Simulation summary

- cubic BaF₂: PBEsol+D3 (remark: without LO-TO splitting) top zone-centre optical mode 249 cm⁻¹; vs expt.: highest zone-centre phonon 240.9 cm⁻¹ (fluorite, single crystal, 300 K, Raman spectroscopy)